Calculated properties

| Compound | Symmetry | Case | Method | Remark | Result | expt. |
|---|---|---|---|---|---|---|
| RaPbCl6 (radium lead chloride) | R-3, No. 148 | - | DFT (r2SCAN) | doubtful | hole mass (harmonic mean over directions) 2.110 m_e | - |
| Ta-Rh-Co-Pt compound TaRhCoPt | Pmmm, No. 47 | under uniaxial strain of +1% in the [001] direction, other dimensions fixed | PBEsol+DMFT | - | largest lasting moment of a d shell in the paramagnet 0.401 μB; largest instantaneous moment of a d shell 1.494 μB; mass enhancement of the quasiparticles 1.499 | - |
| Ag4Ge (silver germanide) | P4/nbm, No. 125 | - | PET-OMAD-S (machine-learned potential) | - | bulk modulus 97 GPa | - |
| Ce-Pt-Zn compound CePt2Zn3 | P6/mmm, No. 191 | - | DFT (LDA) | - | calculated band gap 0.00 eV | - |
| SrRhHgGa2 | P4/mmm | on the lattice of SrCoHgGa2 | DFT (r2SCAN) | - | mean distance to the nearest neighbour 2.533 Å; mean distance from the Rh site to its 6 nearest neighbours 2.376 Å | - |
| HfCrRuAl | F-43m | +2.4% biaxial strain in the (111) plane, other dimensions held | DFT (r2SCAN) | doubtful: the gap is so narrow that the bands may be crossed or inverted | calculated band gap 0.02 eV | - |
| Co-Pd-Cu compound Co2Pd2Cu3 | Imm2, No. 44 | under uniaxial strain of +2% in the [100] direction, other dimensions fixed | EAM (force field) | - | energy relative to the unstrained cell 3.218 meV/atom; uniaxial stress, positive in tension 3.969 GPa | - |
| Hg-Cu compound HgCu5 | P-62m, No. 189 | - | hybrid DFT (HSE06) | doubtful: it includes the strain energy of another functional's geometry | formation energy 0.05 eV/atom | - |
| LiGeBiSe3 | Pm | - | hybrid DFT (HSE06) | - | density 5.980 g/cm³; mean distance to the nearest neighbour 2.671 Å | - |
| SnSb3 | R-3m | -1% uniaxial strain along [11-20] | DFT-PBEsol | - | density of states within about 0.2 eV of the Fermi level 0.374 states/eV per atom; energy relative to the unstrained cell 0.491 meV/atom; uniaxial stress, positive in tension -0.590 GPa | - |
| Ge2Sn4Se5Te | P3m1, No. 156 | [1-100]–[11-20] shear strain: +3% | DFT (r2SCAN) | - | energy relative to the unstrained cell 2.275 meV/atom; shear stress 0.891 GPa | - |
| Fe2PdPtTe8 | C2/m | +1% biaxial strain in the (001) plane | DFT-PBEsol | - | strain normal to the (001) plane -0.763 % | - |
| VS2H | R3m, No. 160 | +1% axial strain in the [1-100] direction | DFT (LDA) | - | hole mass (harmonic mean over directions) 2.106 m_e | - |
| Mg4SSe2Te | Aem2, No. 39 | - | DFT (r2SCAN) | - | onset of strong absorption (10 per μm) 4.341 eV; reflectance at 589 nm 14.91 %; refractive index at 589 nm 2.258; extinction coefficient at 589 nm 0.000; refractive index at 193 nm 2.221; extinction coefficient at 193 nm 1.736 | - |
| Cs4F3Br | Pmmm | - | DFT-PBEsol | - | calculated band gap 4.47 eV | - |
| L11 PtCu | R-3m | +1.6% biaxial strain in the (10-10) plane | OFR2 | - | density of states within about 0.2 eV of the Fermi level 0.428 states/eV per atom; mean Fermi velocity 7.432 10⁵ m/s; energy relative to the unstrained cell 6.715 meV/atom; mean in-plane stress, positive in tension 5.350 GPa | - |
| FeTeCl7 | P1, No. 1 | - | DFT (LDA) | - | largest spin moment on one atom 3.598 μB | - |
| Pt3RuNi4 | Pmm2 | - | MACE-MPA-0 (machine-learned potential) | - | shear modulus (Hill average) 84.45 GPa; Young's modulus (Hill average) 225.8 GPa; Poisson's ratio (Hill average) 0.337; longitudinal speed of sound in a polycrystal 4.879 km/s; transverse speed of sound in a polycrystal 2.420 km/s; elastic Debye temperature 341.6 K | - |
| ordered Ta1.5Nb0.5O5 | Cm, No. 8 | +0.8% biaxial strain parallel to (001) | hybrid DFT (HSE06) | - | calculated smallest direct gap 3.285 eV; energy relative to the unstrained cell 2.794 meV/atom; mean in-plane stress, positive in tension 4.294 GPa | - |
| CaO | Pm-3m | at 6 GPa | hybrid DFT (HSE06) | - | electron effective mass 0.57 m_e | CaO (phase not stated) at ambient pressure: electron mass = 0.5 m_e (700 K, Hall mobility) |
| Pb4Zr3O10 | I4/mmm | on the lattice of Ba4Zr3O10 | hybrid DFT (HSE06) | - | calculated band gap 3.11 eV | - |
| zeta phase FeZn13 | - | +2.4% biaxial strain parallel to (001) | HSE12s | - | calculated band gap 0.00 eV | - |
| Sc-Pd-Cu compound Sc2PdCu | Fm-3m, No. 225 | - | optB86b-vdW | - | bulk modulus 107 GPa | - |
| Hf3ZrS8 | R-3m | +3.6% uniaxial strain along [1-100] | HSE06+D3 | - | mean transverse strain -0.689 % | - |
| ordered Sn0.375Ge0.625 | P-43m, No. 215 | - | DFT-PBEsol | - | volume 27.1 Å³/atom | - |
| Ti-W-Al compound Ti2WAl2 | C2/m, No. 12 | -2.4% biaxial strain parallel to (001) | EAM (force field) | doubtful: it relaxed to a cell whose proportions differ from the given one's by over 8% | volume 17.1 Å³/atom | - |
| C52H46O4 | P-1, No. 2 | at 2 gigapascals | PET-MAD-S 1.6+D3(BJ) (machine-learned potential) | - | volume 8.2 Å³/atom | C52H46O4 (P-1) at ambient pressure: volume = 9.51 Å³/atom (100 K, diffraction) |
| MnFe3PtNi | Pmm2 | at 7.5 GPa | DFT-PBEsol | doubtful | magnetic moment 0.92 μB/atom | - |
| Ta3B2 (tantalum boride) | P4/mbm, No. 127 | -4.5% biaxial strain parallel to (110) | DFT (r2SCAN) | - | density of states within about 0.2 eV of the Fermi level 0.256 states/eV per atom; energy relative to the unstrained cell 97.01 meV/atom; mean in-plane stress, positive in tension -29.19 GPa | - |
| NbMnIrAl | F-43m | - | r2SCAN+rVV10 | - | formation energy -0.56 eV/atom | - |
| AuCl3 | P21/c | - | mTASK | - | calculated smallest direct gap 2.157 eV | - |
| TiRh3B (titanium rhodium boride) | Pm-3m, No. 221 | - | DFT-PBEsol | - | volume 13.0 Å³/atom | - |